## ordered Sn0.5Ge2.5Pb in Pmm2, -0.75% uniaxial strain along [001]
PBEsol results
volume: 28.4 Å³/atom

## VMnFeMg in P4_2/mmc
r2SCAN+rVV10 results
remark: doubtful
volume: 14.7 Å³/atom

## Hf3TiSe5Te3 in P3m1, +0.8% uniaxial strain along [1-100]
rev-vdW-DF2 results
volume: 26.0 Å³/atom

## LaAg3O4 in Pm-3n
PBEsol results
volume: 14.0 Å³/atom

## epsilon-Ti2N, -1.2% biaxial strain in the (100) plane
GFN1-xTB (tight binding) results
volume: 12.4 Å³/atom
observed: unstrained Ti2N (P42/mnm): volume 12.37 Å³/atom (diffraction)

## R-Nb2O5, +0.75% biaxial strain in the (100) plane
r2SCAN+rVV10 results
volume: 14.0 Å³/atom
observed: unstrained Nb2O5 (C2/m): volume 14.64 Å³/atom (diffraction)

## La2Au6Al in P-3m1
vdW-DF3-opt2 results
volume: 21.5 Å³/atom

## C4H3FeO4P in Cc
r2SCAN+D3(BJ) results
volume: 13.2 Å³/atom
observed: volume 14.06 Å³/atom (123 K, diffraction)

## La2Ni4GaSi3 in P-4m2
MACE-MPA-0 (machine-learned potential) results
volume: 16.6 Å³/atom

## Pt3Al5 in C2/m
r2SCAN results
volume: 15.0 Å³/atom

## Ge5SSe2Te2 in R-3m, at 3 GPa
PBEsol results
volume: 21.6 Å³/atom

## LuPd3B in Pm-3m
r2SCAN results
volume: 15.4 Å³/atom
observed: volume 13.68 Å³/atom (diffraction)

## Ge2TeSe in P4/mmm, +1% uniaxial strain along [110]
SCAN+rVV10 results
volume: 24.2 Å³/atom

## RuCo4NiAl2 in R-3m
r2SCAN results
volume: 11.8 Å³/atom

## Mg6Cd2Zn4Te3Se9 in Pm
PBEsol results
volume: 26.8 Å³/atom

## HfZrS3Se in Pm
vdW-DF2 results
volume: 25.6 Å³/atom